Compound & Space group & Functional & Result & experiment \\
\hline
BN & F-43m & LDA & mean atomic volume 5.7 Å³ per atom & volume 5.91 Å³/atom (diffraction) \\
Ba2CdH6 & Fm-3m & r²SCAN & density ρ 4.784 g cm⁻³; mean nearest-neighbor separation 2.191 Å; cell length a 8.173 Å; mean distance between the cadmium site and the 6 closest atoms 1.991 Å & - \\